Calculated properties

Mg2CdSe3 (space group Cc), P substituting for Se (site 2 of 3), 1 in 18 / PBEsol / ΔE_sub 2.8 eV
Au2Sn3 (space group R-3c) / HISS / density of states within about 0.2 eV of the Fermi energy 0.350 states/eV per atom
KF (space group Pm-3m) / mBJ / calculated largest energy gap near the Fermi level 9.938 eV / calculated energy gap between occupied and unoccupied states 9.938 eV; vs observed: KF (rock salt, Fm-3m): band gap = 10.8 eV (mostly low-temperature values)
Nb2CrB2 (space group P4/mbm) / MACE-MPA-0 (machine-learned potential) / formation enthalpy -0.7 eV per atom
Ba2SrGa(110) slab (space group P4/mmm), 5.8 Å thin film / r2SCAN / surface energy 0.4 J/m2
SrScP (space group P4/nmm), (100) surface, 16.6 Å film / r2SCAN / workfunction 3.1 eV
SrAgZn2In (space group Imm2), (100) surface, 8.7 Å film / PBEsol / calculated band-gap energy 0.0 eV
LuSi (space group P2_1/m) / HSE06 / calculated band-gap energy 0.0 eV; vs observed: LuSi (Cmcm): band gap = 0 eV (metallic, no gap)
InGa4BAs6 (space group P-4m2), neutral B-on-As antisite (next to 2 Ga and 2 In), 24-atom cell, from the pure elements / r2SCAN+rVV10 / defect formation energy 2.6 eV
tiemannite (HgSe), Sc substituting for Hg, substituted fraction x = 1/16 / HSE06 (remark: doubtful) / ΔE_sub -2.8 eV
Sc2BiSe(11-20) slab (space group R3m), 3.9 Å thin film / r2SCAN / calculated band-gap energy 0.0 eV
Na2SrCoO4 (space group I-4) / PBEsol / formation enthalpy -1.7 eV per atom
WCoGe (space group P-62m) / PBEsol / density of states within about 0.2 eV of the Fermi energy 1.135 states/eV per atom / electron spin polarization in an energy window around E_F -19.98 % / highest spin moment of any atom 0.554 μ_B
RbAg2FeV2O8 (space group P-3), neutral Fe self-interstitial, 42-atom supercell, referenced to the pure elements / vdW-DF-C09 (remark: not the ground state; doubtful: it includes the strain energy of another functional's geometry) / defect formation energy 1.4 eV
Hf3Zr4N7 (space group R3), Se substituting for N (site 2 of 3), substituted fraction x = 1/14 / r2SCAN / lattice parameter a 8.666 Å / cell length c 8.032 Å / mean distance between the dopant and its 6 nearest neighbours 2.549 Å / relative change in volume per atom 4.825 %
RhSb3Se6S2 (space group C2/m) / LAK (remark: doubtful: it includes the strain energy of another functional's geometry) / excess enthalpy over a mechanical mixture of R-3m RhSb3S8 and R-3m RhSb3Se8 3.405 meV/atom
ZrTaCo3Ni (space group R3m) / BEEF-vdW / calculated band-gap energy 0.0 eV
SnFBr (space group P2_1/m), 2D slab, 3-layer slab / LDA / calculated minimum vertical band gap 3.207 eV
Sc2Pd2Sn(100) slab (space group P4/mbm), 11.2 Å thin film / PBEsol / workfunction 3.4 eV
Sc2IrO6 (space group P42/mnm), neutral O vacancy (site 1 of 2), 36-atom cell / r2SCAN+rVV10 / density of states within about 0.4 eV of the Fermi energy 0.598 states/eV per atom
EuHg (space group Pm-3m) / r2SCAN / cell volume per atom 29 Å³/atom; vs observed: volume = 29.21 Å³/atom (diffraction)
LaPd6Bi (space group P4/mmm) / LAK / density of states within about 0.4 eV of the Fermi energy 0.358 states/eV per atom
LaZnGe2 (space group Cmcm) / HSE06 (remark: doubtful: it includes the strain energy of another functional's geometry) / formation enthalpy -0.6 eV per atom
BaPdSi3(100) slab (space group I4mm), 4.4 Å thin film / HISS (remark: doubtful: it includes the strain energy of another functional's geometry) / surface energy 0.8 J/m2
Hf2Fe3Sn(10-10) slab (space group P6_3/mmc), 4.4 Å thin film / PBEsol / calculated band-gap energy 0.0 eV
La3AuS6 (space group P-1) / r2SCAN / calculated band-gap energy 1.1 eV
MoIr2(001) slab (space group I4_1/amd), 11.5 Å thin film / HSE06 / density of states within about 0.2 eV of the Fermi energy 0.579 states/eV per atom
ordered Sr0.5Ca0.5AuGa (space group P-3m1) / HSE06 / calculated band-gap energy 0.0 eV
Sc4Rh7Ge6 (space group Im-3m), Mg substituting for Sc, substituted fraction x = 1/8 / r2SCAN+D3(BJ)+SOC / ΔE_sub 1.6 eV
ZrRhCuIn(110) slab (space group F-43m), 11.3 Å thin film / r2SCAN / density of states within about 0.2 eV of the Fermi energy 0.619 states/eV per atom
KSbF6(001) slab (space group Fm-3m), 4.5 Å thin film / HSE06@PBE / ionisation energy 11.3 eV
CrAs2 (space group Cmc21), (110) surface, 8.8 Å film / r2SCAN / average nearest-neighbor distance ⟨d_NN⟩ 2.429 Å / distance between the top and bottom atomic planes of the slab 8.390 Å / closest atom–atom distance 2.391 Å